[DFT (PBEsol)] Mg3Cd5 (P3m1, #156), -3% uniaxial deformation along [1-100]: lattice constant a = 3.094 Å, lattice constant c = 19.66 Å, density = 6.302 g/cm³, mean distance to the nearest neighbour = 3.015 Å, shortest distance from Cd to its first shell of neighbours = 3.011 Å, longest distance from Cd to its first shell of neighbours = 3.223 Å
[PBE+D3(BJ)] Ga2TeSe (P-6m2, #187), ordered, space group P-6m2, 30% unlike pairs: lattice constant a = 3.934 Å, lattice constant c = 16.28 Å, density = 5.266 g/cm³, mean distance to the nearest neighbour = 2.511 Å
[DFT (PBE)] Co8Au2Zn3 (I-43m, #217): lattice constant a = 8.729 Å
[r²SCAN+D3(BJ)] SiCl3 (C2/m, #12): lattice constant a = 6.193 Å, lattice constant b = 10.72 Å, lattice constant c = 7.184 Å, density = 1.974 g/cm³, mean distance to the nearest neighbour = 2.030 Å, β of the conventional cell = 108.5 °
[rev-vdW-DF2] SnZnO2 (P4/nmm, #129): lattice constant a = 3.942 Å, lattice constant c = 8.796 Å, density = 5.250 g/cm³, mean distance to the nearest neighbour = 2.141 Å
[DFT (PBEsol)] Co3Ni4Ge4 (P3m1, #156): lattice constant a = 3.921 Å, lattice constant c = 9.815 Å, density = 8.922 g/cm³, mean distance to the nearest neighbour = 2.338 Å
[rev-vdW-DF2] Ge2SbScTe5 (P3m1, #156): lattice constant a = 4.215 Å, lattice constant c = 17.05 Å, density = 6.014 g/cm³, mean distance to the nearest neighbour = 2.932 Å
[DFT (PBE)] NiIn4 (Ccce, #68), (001) in-plane biaxial strain of -1%: lattice constant a = 6.199 Å, lattice constant b = 12.07 Å, lattice constant c = 6.203 Å, density = 7.409 g/cm³, mean distance to the nearest neighbour = 2.693 Å, shortest distance from In to its first shell of neighbours = 2.693 Å
[DFT (r2SCAN)] TiSi2O6 (C2, #5), +2% uniaxial deformation along [010]: lattice constant a = 9.296 Å, lattice constant b = 5.011 Å, lattice constant c = 5.647 Å, density = 2.525 g/cm³, mean distance to the nearest neighbour = 1.641 Å, shortest distance from Ti to its first shell of neighbours = 1.808 Å
[DFT (PBEsol)] zinc-blende InP (F-43m): lattice constant a = 5.869 Å, density = 4.789 g/cm³, mean distance to the nearest neighbour = 2.542 Å, shortest distance from In to its first shell of neighbours = 2.542 Å, longest distance from In to its first shell of neighbours = 2.542 Å; vs measured: a = 5.868 Å (zinc blende, single crystal, 300 K), density 4787 kg/m³ (cubic -43m)
[DFT (PBEsol)] IrPtCo2Cu2 (P3m1, #156): lattice constant a = 2.625 Å, lattice constant c = 25.01 Å, density = 14.07 g/cm³, mean distance to the nearest neighbour = 2.520 Å, shortest distance from Pt to its first shell of neighbours = 2.607 Å, longest distance from Pt to its first shell of neighbours = 2.676 Å
[PBE+D3(BJ)] Ga2SeS (P3m1, #156), +1% uniaxial deformation along [1-100]: lattice constant a = 3.719 Å, lattice constant c = 31.24 Å, density = 4.474 g/cm³, mean distance to the nearest neighbour = 2.419 Å, shortest distance from Se to its first shell of neighbours = 2.460 Å, longest distance from Se to its first shell of neighbours = 2.467 Å
[DFT (r2SCAN)] WMoPt2 (Pm, #6), +3% uniaxial deformation along [001]: lattice constant a = 5.600 Å, lattice constant b = 4.462 Å, lattice constant c = 5.775 Å, density = 17.94 g/cm³, mean distance to the nearest neighbour = 2.738 Å, shortest distance from W to its first shell of neighbours = 2.697 Å
[DFT (PBEsol)] Cd2MgZnTe4 (P2221, #17): lattice constant a = 6.384 Å, lattice constant b = 12.76 Å, lattice constant c = 6.348 Å, density = 5.299 g/cm³, mean distance to the nearest neighbour = 2.718 Å
[DFT (r2SCAN)] TaVO5 (P2/m, #10), pressure: 10 GPa: lattice constant a = 3.685 Å, lattice constant b = 3.581 Å, lattice constant c = 12.50 Å, density = 6.377 g/cm³, mean distance to the nearest neighbour = 1.825 Å, shortest distance from O to its first shell of neighbours = 1.740 Å
[DFT (PBE)] V4Ni4SnSi3 (P-43m, #215), -0.8% uniaxial deformation along [111]: lattice constant a = 5.581 Å, density = 6.129 g/cm³, mean distance to the nearest neighbour = 2.365 Å, shortest distance from V to its first shell of neighbours = 2.272 Å, longest distance from V to its first shell of neighbours = 2.473 Å, mean transverse strain = 0.234 %
[DFT (PBE)] HfIr3Rh3As4 (Amm2, #38): lattice constant a = 3.738 Å, lattice constant b = 7.314 Å, lattice constant c = 12.81 Å, density = 12.93 g/cm³, mean distance to the nearest neighbour = 2.479 Å, shortest distance from Ir to its first shell of neighbours = 2.389 Å
[PBE+D3(BJ)] AuI (P42/ncm, #138): lattice constant a = 4.270 Å, lattice constant c = 13.78 Å, density = 8.563 g/cm³, mean distance to the nearest neighbour = 2.637 Å; vs measured: a = 4.355, c = 13.709 Å (295 K, synchrotron powder XRD), density 8.25 g/cm³ (tetragonal)
[DFT (PBEsol)] La4Ni3O10 (I4/mmm, #139), +1.5% uniaxial deformation along [001]: lattice constant a = 3.782 Å, lattice constant c = 27.85 Å, density = 7.435 g/cm³, mean distance to the nearest neighbour = 2.072 Å, shortest distance from O to its first shell of neighbours = 1.891 Å, longest distance from O to its first shell of neighbours = 2.125 Å; vs measured: unstrained La4Ni3O10 (Fmmm): density 7.16 g/cm³ (powder, 298 K, from literature cell parameters, X-ray density); unstrained La4Ni3O10 (I4/mmm): a = 3.843, c = 27.942 Å (single crystal, 301.15 K, single-crystal X-ray diffraction)
[DFT (PBEsol)] In3AgSn (Cm, #8): lattice constant a = 5.733 Å, lattice constant b = 3.372 Å, lattice constant c = 12.38 Å, density = 7.980 g/cm³, mean distance to the nearest neighbour = 3.033 Å, β of the conventional cell = 96.81 °
[DFT (PBE)] NbVN2 (P3m1, #156): lattice constant a = 3.107 Å, lattice constant c = 5.722 Å, density = 5.965 g/cm³, mean distance to the nearest neighbour = 1.909 Å
[DFT (PBEsol)] HfGeSi4N8 (Pm, #6), (001) in-plane biaxial strain of -2.4%: lattice constant a = 7.615 Å, lattice constant b = 2.943 Å, lattice constant c = 7.845 Å, density = 4.986 g/cm³, mean distance to the nearest neighbour = 1.750 Å, shortest distance from Hf to its first shell of neighbours = 1.942 Å
[DFT (PBE)] PtCrO2 (C2/m): lattice constant a = 4.955 Å, lattice constant b = 2.961 Å, lattice constant c = 6.354 Å, density = 10.27 g/cm³, mean distance to the nearest neighbour = 1.993 Å, β of the conventional cell = 104.4 °
[DFT (PBEsol)] TiWSi4 (F222, #22): lattice constant a = 4.654 Å, lattice constant b = 8.202 Å, lattice constant c = 8.537 Å, density = 7.012 g/cm³, mean distance to the nearest neighbour = 2.506 Å
[DFT (PBE)] HfSiC2 (P63mc, #186), (0001) in-plane biaxial strain of +1.6%: lattice constant a = 3.368 Å, lattice constant c = 11.11 Å, density = 7.015 g/cm³, mean distance to the nearest neighbour = 1.989 Å, shortest distance from Si to its first shell of neighbours = 1.901 Å, longest distance from Si to its first shell of neighbours = 2.028 Å
[DFT (PBE)] Ga2Al3As5 (R3m, #160), (10-10) in-plane biaxial strain of -1.5%: lattice constant a = 4.072 Å, lattice constant c = 48.93 Å, density = 4.272 g/cm³, mean distance to the nearest neighbour = 2.459 Å, shortest distance from Al to its first shell of neighbours = 2.455 Å, longest distance from Al to its first shell of neighbours = 2.479 Å
[rev-vdW-DF2] 1T-CrSe2, (0001) in-plane biaxial strain of +1.5%: lattice constant a = 3.540 Å, lattice constant c = 5.561 Å, density = 5.777 g/cm³, mean distance to the nearest neighbour = 2.489 Å, shortest distance from Se to its first shell of neighbours = 2.489 Å, longest distance from Se to its first shell of neighbours = 2.489 Å; vs measured: unstrained CrSe2 (octahedral coordination, P-3m1): a = 3.399, c = 5.915 Å
[DFT (PBEsol)] WCu (R-3m, #166), (0001) in-plane biaxial strain of -2.25%: lattice constant a = 2.617 Å, lattice constant c = 13.62 Å, density = 15.25 g/cm³, mean distance to the nearest neighbour = 2.617 Å, shortest distance from Cu to its first shell of neighbours = 2.617 Å, longest distance from Cu to its first shell of neighbours = 2.727 Å
[DFT (PBEsol)] T2-MgAl2C2 (P-3m1), -0.8% biaxial strain in the (11-20) plane: lattice constant a = 3.357 Å, lattice constant c = 5.726 Å, density = 3.022 g/cm³, mean distance to the nearest neighbour = 2.090 Å, shortest distance from C to its first shell of neighbours = 1.996 Å, longest distance from C to its first shell of neighbours = 2.187 Å; vs measured: unstrained MgAl2C2 (P-3m1): a = 3.377, c = 5.807 Å (single crystal, single-crystal X-ray diffraction)
[DFT (PBEsol)] Gd2SeP (R-3m), +0.5% biaxial strain in the (0001) plane: lattice constant a = 4.039 Å, lattice constant c = 19.86 Å, density = 7.536 g/cm³, mean distance to the nearest neighbour = 2.829 Å, shortest distance from Se to its first shell of neighbours = 2.924 Å, longest distance from Se to its first shell of neighbours = 2.924 Å
[DFT (PBEsol)] NbW2Si6 (C222, #21): lattice constant a = 4.670 Å, lattice constant b = 8.035 Å, lattice constant c = 6.535 Å, density = 8.520 g/cm³, mean distance to the nearest neighbour = 2.544 Å, shortest distance from Si to its first shell of neighbours = 2.532 Å
[DFT (PBEsol)] TiTaNb2N4 (P4/mmm): lattice constant a = 3.075 Å, lattice constant c = 8.656 Å, density = 9.546 g/cm³, mean distance to the nearest neighbour = 2.135 Å